Calculations on a Ge dopant on a Si site (next to 4 Al, 1 Si and 5 W) in W2AlSi3 (P4mm) (1 in 12) with PBE yield a unit-cell parameter a of 3.240 Å, a c of 8.124 Å, a mean distance between the dopant and its 10 nearest neighbours of 2.707 Å and a ΔV/V (per-atom volumes) of 0.698 %.
Calculations on a Sc dopant on a Hf site (3-fold site) in Hf2S2SeTe (P3m1) (12.5% Sc) with r2SCAN+D3(BJ) (remark: doubtful: the average over energy may be far from the value at the Fermi level itself, and can even change the other way) yield a density of electronic states g(E) within roughly 0.4 eV on either side of the Fermi level of 0.102 states/eV per atom.
Calculations on a neutral vacancy on the Te sublattice (3-fold site) in AuBiTe4 (P2/m) (24-atom cell) with PBEsol yield a largest displacement magnitude among host-lattice atoms of 0.691 Å.
With LDA, we obtain for the (001) surface of TiO2(B) (C2/m) (6.3 Å film) an electron affinity of 4.81 eV. As measured, TiO2 (rutile, P42/mnm) has an electron affinity of 3.9 eV (approximate).
Calculations on the (11-20) surface of Pb5S3SeTe (R3m) (4.3 Å film) with PW91 yield an electron affinity of 3.06 eV.
Calculations on CaMgSiCO6 (R3) with PBEsol yield a cell volume per atom of 11.5 Å³/atom.
With PBE0@PBE, we obtain for a two-dimensional (2D) nanosheet of orthorhombic germanium monosulfide (Pnma) (1 layer) a calculated bandgap of 2.98 eV. In the lab, GeS (Pnma) shows a band gap of 1.6 eV (nanostructure, 60 layers, absorption edge).
With revPBE+D3, we obtain for the (11-20) surface of CsSbF6 (R-3) (12.2 Å film) an ionisation energy of 8.97 eV.
Calculations on a neutral Si-on-Sn antisite (site 2 of 4) in SnSi2 (P3m1) (36-atom cell) with r2SCAN yield a density of electronic states g(E) within roughly 0.4 eV on either side of the Fermi level of 0.063 states/eV per atom.
With r2SCAN, we obtain for a neutral Al-on-In antisite (site 2 of 2) in In2Ga3AlN6 (P3m1) (36-atom cell, from the pure elements) a ΔEf of -3.57 eV.
Calculations on the fcc nickel (001) surface (5.2 Å film) with PW91 yield a density of electronic states g(E) within roughly 0.2 eV on either side of the Fermi level of 1.585 states/eV per atom, a spin polarization ratio near the Fermi energy of -76.96 % and a largest on-site spin moment of 0.764 μB.
Calculations on the Ti2AlC MAX phase (11-20) surface (7.7 Å film) with PET-OMAD-S (machine-learned potential) yield a surface energy of 2.56 J m⁻².
Calculations on GaAl5Sb2As4 (Pmm2) with r2SCAN yield a cell volume per atom of 24.9 Å³/atom.
With LDA, we obtain for In2Al5AsSbP5 (Cm) (remark: doubtful: it includes the strain energy of another functional's geometry) a mixing energy relative to In2Al5AsSb6 and In2Al5AsP6 in the P1 structure of 19.29 meV/atom.
Calculations on a F dopant on an O site (site 2 of 3) in β-trilithium phosphate (Pmn21) (1 in 16) with r2SCAN yield an energy of substitution of 1.91 eV.
Calculations on a two-dimensional (2D) nanosheet of graphite (carbon) (P63/mmc) (5 layers) with rVV10 (remark: doubtful) yield a cleavage energy Ecl of 0.55 J m⁻².
With PBE, we obtain for SnGe2SiO8 (Imm2) a calculated largest spacing between adjacent energy levels near the Fermi level of 1.796 eV and a calculated ε(lowest unoccupied) − ε(highest occupied) of 1.796 eV.
Calculations on a two-dimensional (2D) nanosheet of In4Se3S (Cm) (1 layer) with HSE06@PBE (remark: doubtful) yield an electron affinity of 4.12 eV.
With rev-vdW-DF2, we obtain for a Cl dopant on a S site (site 1 of 4) in TaMo3S8 (P-6m2) (1 in 24) (remark: doubtful: it includes the strain energy of another functional's geometry) an energy of substitution of -0.50 eV.
With r2SCAN, we obtain for MoW3Ge4Si4 (I4mm) a density of electronic states g(E) within roughly 0.4 eV on either side of the Fermi level of 0.142 states/eV per atom.
With PBE, we obtain for the InAlN2 (010) surface (Pmn21) (5.9 Å film) a surface energy of 3.10 J m⁻².
With PBEsol, we obtain for the TiSnO4 (010) surface (Cmmm) (13.3 Å film) a ⟨dNN⟩ of 1.961 Å, a slab thickness d between the centres of the outermost atoms of 12.54 Å and a minimum atomic pair distance r_min of 1.847 Å.
Calculations on the germanium oxide (001) surface (I41/amd) (9.1 Å film) with PET-OMAD-S (machine-learned potential) yield a surface energy of 1.83 J m⁻².
With PBE, we obtain for the pyrite-type zinc diselenide (110) surface (6.6 Å film) (remark: doubtful: it includes the strain energy of another functional's geometry) a surface energy of 0.31 J m⁻².
Calculations on Mg3SSe2 (P-3m1) with LAK yield a calculated bandgap of 2.75 eV.
Calculations on the palladium monosilicide (001) surface (P213) (7.3 Å film) with WC (remark: doubtful: it includes the strain energy of another functional's geometry) yield a surface energy of 0.91 J m⁻².
Calculations on a two-dimensional (2D) nanosheet of tungsten trisulphide (P4/ncc) (1 layer) with LDA yield a calculated minimum direct band gap of 1.216 eV.
With MACE-MPA-0 (machine-learned potential), we obtain for NiNbO4 (P2/c) a cell volume per atom of 11.1 Å³/atom.
Calculations on the wurtzite cadmium telluride (10-10) surface (P63mc) (12.1 Å film) with PBEsol yield a calculated bandgap of 1.20 eV. When CdTe (P63mc) is measured, the band gap is 1.47 eV (film, UV-Vis absorption).
With rev-vdW-DF2, we obtain for the FeNiB2 (010) surface (P21/m) (10.6 Å film) (remark: doubtful: it includes the strain energy of another functional's geometry) a surface energy of 3.28 J m⁻².
With PBEsol, we obtain for LiFe6Ge4 (R-3m) a density of electronic states g(E) within roughly 0.4 eV on either side of the Fermi level of 0.739 states/eV per atom and a largest on-site spin moment of 1.849 μB.
With LDA, we obtain for the (100) surface of Sn2ZnO3 (C2/m) (8.9 Å film) an ionisation energy of 5.16 eV.